When SrS (Fm-3m) is measured, the volume is 27.27 Å³/atom (diffraction).
Q: What does optB86b-vdW give for rock-salt SrS?
A: The average volume per atom is 27.0 Å³/atom.

Task: estimate the DFT-r2SCAN result for LaBe2Si2 (I4/mmm, #139).
Answer: average volume per atom 16.1 Å³/atom

Q: What does r2SCAN+rVV10 give for ReGaSi (P4/nmm, #129)?
A: The average volume per atom is 13.5 Å³/atom.

Task: estimate the DFT-r2SCAN result for CoZnSn2 (P-3m1, #164).
Answer: average volume per atom 18.7 Å³/atom